DFT results

epsilon-CoSi, ε$_{biax}$ = +1.5% in the (111) plane, all other strains zero; r2SCAN; calculated band-gap energy 0.00 eV
soda niter (NaNO$_{3}$), external pressure of 3 GPa; HSE06@PBE; calculated band-gap energy 5.19 eV
Fe$_{2}$BiLaO$_{6}$ in R3; HSE06; calculated band-gap energy 3.25 eV; vs experimental value: Fe2BiLaO6 (orthorhombic perovskite, Pnma): band gap = 2.17 eV (ceramic, UV-Vis-NIR diffuse reflectance)
InScO3 in R-3, on the lattice of InGaO3; HSEsol; calculated band-gap energy 5.38 eV
InSc$_{2}$YN$_{4}$ in Pmm2; HSE06; calculated band-gap energy 1.82 eV
TlYbSSe in R3m; PW91; calculated band-gap energy 0.00 eV
In3Ag5S4 in Cm; HSE06 (remark: doubtful: the step to a band edge, which was taken from another method's bands, may not hold here); calculated band-gap energy 0.24 eV
Ge$_{4}$SSe$_{3}$ in Pm, +3.6% strain along the [100] axis, no transverse cell relaxation; HSE06@PBE; calculated band-gap energy 1.69 eV; vs experimental value: GeS0.25Se0.75 (alloy, Pnma): band gap = 1.27 eV (nanostructure, diffuse reflectance)